Calculated properties

PbCuAsO4(010) (P-1, no. 2) (11.4 Å film) was studied in WC (remark: doubtful: it includes the strain energy of another functional's geometry), where its surface energy equals 0.36 J/m².
WTa2O6(001) (P42/mnm, no. 136) (8.5 Å film) was studied in r2SCAN meta-GGA, where its work function equals 3.14 eV.
Within HSE06 hybrid DFT, CdMg5YLa (P4/mmm, no. 123) is found to have a transverse speed of sound in a polycrystal of 2.638 km/s and an elastic Debye temperature of 298.3 K.
V_Si^0 in Cu2Zr2GeSiSb2 (P-4m2, no. 115) (32-atom cell, from the pure elements) was studied in r2SCAN meta-GGA, where its formation energy equals 1.53 eV.
LiGeSe2 (P-1) was studied in GGA-PBEsol, where its lattice constant a equals 6.688 Å, its lattice constant b equals 8.597 Å and its lattice constant c equals 10.55 Å. In experiments on it, a = 6.773, b = 8.68, c = 10.63 Å (single crystal, 296 K, single-crystal X-ray diffraction, on the paper's own axes).
Within rMS-RPBEl, V_Ca^0 in ZnCaBaS3 (Cmcm, no. 63) (36-atom cell, from the pure elements) (remark: doubtful: it includes the strain energy of another functional's geometry) is found to have a formation energy of 7.16 eV.
ZnTi6Te2(10-10) (P-62m, no. 189) (18.3 Å film) was studied in r2SCAN meta-GGA, where its mean distance to the nearest neighbour equals 2.652 Å, its distance between the film's outermost nuclei equals 16.61 Å and its shortest distance between two atoms equals 2.481 Å.
Within Stillinger-Weber (force field), Hg3CdSeSTe2 (Pm) is found to have a volume of 29.9 Å³ per atom.
Within HSE06 hybrid DFT, TaZr4N4(001) (I4/m, no. 87) (6.9 Å film) is found to have a work function of 2.97 eV.
Within DFT-LDA, Ge_Se^0 in a sheet of Ge2SSe (32-atom cell) (remark: doubtful) is found to have a work function of 4.60 eV.
P_Bi (4-fold site) in Bi3IrO7 (Cmcm, no. 63) (1 in 12) was studied in GGA-PBEsol (remark: doubtful: the cell's symmetry or starting geometry may have kept it from a lower structure), where its substitution energy equals -0.03 eV.
Within optPBE-vdW, a neutral N vacancy (next to 1 Nb, 1 Ta and 4 Zr) in Zr4TaNb3N8 (Amm2) (32-atom cell, from the pure elements) (remark: doubtful: it includes the strain energy of another functional's geometry) is found to have a formation energy of 3.18 eV.